First-principles data

CoNiAl12 in P-1, +1.2% uniaxial strain along [001] by PET-OMAD-S (machine-learned potential) → volume 15 Å³ per atom
COSe in R3m, +4.5% biaxial strain parallel to (10-10) by DFT (LDA) → volume 21 Å³ per atom
RuInF6 in R-3m by SevenNet-0 (machine-learned potential) (remark: not the ground state) → volume 14 Å³ per atom
Ga2FeS4 in P-3m1, ↑↓↑↓ spin stacking of (0001) planes by rev-vdW-DF2 → volume 20 Å³ per atom [measured: Ga2FeS4 (P-3m1): volume = 19.91 Å³/atom (diffraction)]
PbHg3Te4 in P-43m by MACE-MPA-0 (machine-learned potential) → volume 40 Å³ per atom
ordered Hf1.5Zr0.5BiP in P3m1 by DFT-r2SCAN → volume 21 Å³ per atom
ordered In0.5Ga0.5As in P3m1, +1.6% biaxial strain parallel to (10-10) by DFT-PBEsol → volume 26 Å³ per atom
ZnCr in P4/nmm, magnetic ordering: 90° spiral by DFT-PBEsol → volume 12 Å³ per atom
ordered Cs0.5Li0.5Hg2Bi in P3m1 by DFT-PBEsol → volume 31 Å³ per atom
VZrHf2N4 in Pmmm by MACE-MPA-0 (machine-learned potential) → volume 11 Å³ per atom
C3H3N7S3 in P-1, P = 4.5 GPa by HSE06+D3 → volume 11 Å³ per atom
Rb2FeF5 in P4/mmm, -3% uniaxial strain along [001] by DFT-HSE06 → volume 19 Å³ per atom [measured: unstrained Rb2FeF5 (Pnma): volume = 16.48 Å³/atom (diffraction)]
Co3Ni3Ge2Si4 in Pm, at 4 GPa by DFT-r2SCAN → volume 11 Å³ per atom
Cr2MoAg12 in I4/m by DFT-PBEsol → volume 16 Å³ per atom
LaWO4 in Cmmm by DFT (LDA) → volume 14 Å³ per atom
Mo2Ti2C3N in R-3m by DFT-HSE06 → volume 10 Å³ per atom
ZnSe by DFT-PBEsol → volume 22 Å³ per atom [measured: volume = 22.55 Å³/atom (diffraction)]
ZnPt5Fe2 in I4/mmm, ↑↓↑↓ spin stacking of (110) planes by DFT-r2SCAN → volume 14 Å³ per atom
α-CTa2 by DFT-PBEsol → volume 14 Å³ per atom [measured: volume = 13.77 Å³/atom (293 K, diffraction)]
Mo4WC3 in I4/mcm by PET-MAD-S 1.6 (machine-learned potential) → volume 11 Å³ per atom
ordered TiIn0.5Al0.5 in P4/mmm, +0.8% biaxial strain parallel to (100) by DFT-HSE06 → volume 18 Å³ per atom
BiO2 in P42/mnm, initial structure: rutile by MACE-MPA-0 (machine-learned potential) → volume 16 Å³ per atom [measured: BiO2 (P21/m): volume = 23.80 Å³/atom (298 K, diffraction)]
monoclinic benzene (C6H6) in P21/c, P = 1 GPa by HSE06+D3 → volume 9 Å³ per atom [measured: C6H6 (P21/c) at ambient pressure: volume = 8.31 Å³/atom (120 K, diffraction)]
B2 Mo0.5W0.5 by DFT-r2SCAN → volume 16 Å³ per atom